Calculated properties

PW91 run on AlGa₂N₃ (Cmc2₁), nitrogen-site oxygen (ON) (next to 2 Al and 2 Ga), doped with 5.56% oxygen finished: computed widest gap near the Fermi level = 2.379 eV, computed gap between filled and empty levels = 0.000 eV; vs expt.: AlGa2N3 (alloy, P63mc): band gap 4.09 eV (film, photoluminescence peak)
HSE06@PBE run on BaPbSSe (R3m), barium-site calcium (CaBa), substituted fraction x = 1/7 finished: computed widest gap near the Fermi level = 2.266 eV, computed gap between filled and empty levels = 2.266 eV
PBE+D3(BJ) run on Sn2S3Se (P3m1), neutral S vacancy (site 1 of 3), 24-atom cell finished: computed widest gap near the Fermi level = 0.433 eV, computed gap between filled and empty levels = 0.433 eV
DFT (PBEsol) run on NaLiTaNbO6 (R3) finished: computed widest gap near the Fermi level = 3.162 eV, computed gap between filled and empty levels = 3.162 eV
HSE06@PBE run on HfZrO4 (P-4m2), neutral Zr-on-Hf antisite, 24-atom cell finished: computed widest gap near the Fermi level = 6.210 eV, computed gap between filled and empty levels = 6.210 eV
hybrid DFT (HSE06) run on GaAlN2 (R-3m), neutral Al vacancy, 32-atom cell finished: computed widest gap near the Fermi level = 1.917 eV, computed gap between filled and empty levels = 0.000 eV
HSEsol run on La₄HfZr₃O₁₄ (R3̄m), oxygen-site hydrogen (HO) (next to 2 Zr), substituted fraction x = 1/28 finished: computed widest gap near the Fermi level = 3.751 eV, computed gap between filled and empty levels = 1.308 eV, net spin moment of the cell = 1 μB, largest spin moment on one atom = 0.087 μB
PBE+D3 run on MgAl₂S₂Se₂ (R3̄m), at a (0001) biaxial strain of -2.4%, indices referred to the ordered structure's axes finished: computed widest gap near the Fermi level = 2.212 eV, computed gap between filled and empty levels = 2.212 eV
mBJ run on CdHgTe₂ (R3m) finished: computed widest gap near the Fermi level = 0.655 eV, computed gap between filled and empty levels = 0.655 eV
hybrid DFT (HSE06) run on SrF2 (I4/mmm), neutral Sr vacancy, under -2.25% of biaxial strain in the (001) plane, 24-atom cell finished: computed widest gap near the Fermi level = 8.315 eV, computed gap between filled and empty levels = 0.372 eV, net spin moment of the cell = 2 μB, largest spin moment on one atom = 0.217 μB
DFT (r2SCAN) run on PdAsP (Cc) (remark: doubtful) finished: computed widest gap near the Fermi level = 0.690 eV, computed gap between filled and empty levels = 0.690 eV; vs expt.: PdAsP (phase not stated): band gap 0.45 eV (ceramic, thermal gap, from data above 550 K, resistivity vs temperature)
rSCAN run on LiC (Immm), neutral Li vacancy, 32-atom cell finished: computed widest gap near the Fermi level = 3.659 eV, computed gap between filled and empty levels = 0.000 eV
PBE0@PBE run on ZnCdC₂O₆ (R3̄) finished: computed widest gap near the Fermi level = 5.746 eV, computed gap between filled and empty levels = 5.746 eV
DFT-LDA run on WMoS₂Se₂ (R3m), sulfur-site bromine (BrS) (next to 3 W), substituted fraction x = 1/8 finished: computed widest gap near the Fermi level = 0.607 eV, computed gap between filled and empty levels = 0.000 eV; vs expt.: WMoS2Se2 (alloy, P63/mmc): optical gap 1.74 eV (nanostructure, UV-Vis absorbance)
DFT (PBE) run on SnGeO₄ (Pnc2), neutral oxygen vacancy (VO) (next to 2 Ge and 1 Sn), simulation box of 24 atoms finished: computed widest gap near the Fermi level = 1.282 eV, computed gap between filled and empty levels = 1.282 eV
DFT (r2SCAN) run on ZnS (P3m1), sulfur-site chlorine (ClS) (site 8 of 8), doped with 4.17% chlorine finished: computed widest gap near the Fermi level = 2.343 eV, computed gap between filled and empty levels = 0.000 eV; vs expt.: undoped ZnS (phase not stated): band gap 3.54 eV (298 K)
DFT (r2SCAN) run on GaAl₂N₃ (P3̄m1) finished: computed widest gap near the Fermi level = 3.590 eV, computed gap between filled and empty levels = 3.590 eV; vs expt.: GaAl2N3 (alloy, P63mc): band gap 4.87 eV (film, optical transmittance and reflectance)
B3LYP run on GeSi₇C₈ (R3m) finished: computed widest gap near the Fermi level = 2.941 eV, computed gap between filled and empty levels = 2.941 eV
SCAN run on Ge₂Si₃ (Cm), silicon-site arsenic (AsSi) (site 4 of 6), substituted fraction x = 1/18 finished: computed widest gap near the Fermi level = 0.697 eV, computed gap between filled and empty levels = 0.000 eV
HSE03 run on ScInSiGeO₇ (P1) finished: computed widest gap near the Fermi level = 4.614 eV, computed gap between filled and empty levels = 4.614 eV
r2SCAN+D3(BJ) run on minrecordite CaZnC₂O₆, carbon-site boron (BC), substituted fraction x = 1/8 finished: computed widest gap near the Fermi level = 4.606 eV, computed gap between filled and empty levels = 0.159 eV
PW91 run on Sc₂InAlN₄ (Cm), scandium-site hafnium (HfSc) (site 1 of 2), doped with 12.5% hafnium finished: computed widest gap near the Fermi level = 1.220 eV, computed gap between filled and empty levels = 0.000 eV
PBE0 run on 2H-CuInO₂ (P6₃/mmc), indium-site lead (PbIn), substituted fraction x = 1/8 finished: computed widest gap near the Fermi level = 0.657 eV, computed gap between filled and empty levels = 0.000 eV
rev-vdW-DF2 run on W₂Mo₂S₇Se (Pm) finished: computed widest gap near the Fermi level = 0.869 eV, computed gap between filled and empty levels = 0.869 eV
HSE06@PBE run on SnGeS₄ (P3m1), neutral antisite tin on the germanium sublattice (SnGe), simulation box of 24 atoms finished: computed widest gap near the Fermi level = 1.514 eV, computed gap between filled and empty levels = 1.514 eV
HSEsol run on SnSi₅C₆ (P3m1), neutral antisite silicon on the tin sublattice (SiSn), simulation box of 48 atoms finished: computed widest gap near the Fermi level = 1.980 eV, computed gap between filled and empty levels = 1.980 eV
DFT (PBEsol) run on Li₂TaNbO₆ (R3), neutral tantalum vacancy (VTa), simulation box of 40 atoms finished: computed widest gap near the Fermi level = 2.160 eV, computed gap between filled and empty levels = 0.000 eV
PBE0 run on MgCdTe₂ (R3m), cadmium-site vanadium, substituted fraction x = 1/7 (remark: doubtful) finished: computed widest gap near the Fermi level = 2.383 eV, net spin moment of the cell = 3 μB, largest spin moment on one atom = 2.618 μB
rev-vdW-DF2 run on Mg₂GeSiN₄ (Pc), neutral antisite germanium on the magnesium sublattice (GeMg) (site 2 of 2), simulation box of 32 atoms (remark: doubtful) finished: computed widest gap near the Fermi level = 1.671 eV
DFT-LDA run on Zr₂Fe₂AsI (R3m) finished: computed widest gap near the Fermi level = 0.503 eV, computed gap between filled and empty levels = 0.503 eV
DFT-LDA run on Sb₂Se₂Te, freestanding sheet finished: computed widest gap near the Fermi level = 0.670 eV, computed gap between filled and empty levels = 0.670 eV
PBEsol+D3(BJ) run on Ga₄Se₃S (P3m1), neutral antisite sulfur on the selenium sublattice (SSe) (site 4 of 6), simulation box of 48 atoms finished: computed widest gap near the Fermi level = 0.902 eV, computed gap between filled and empty levels = 0.902 eV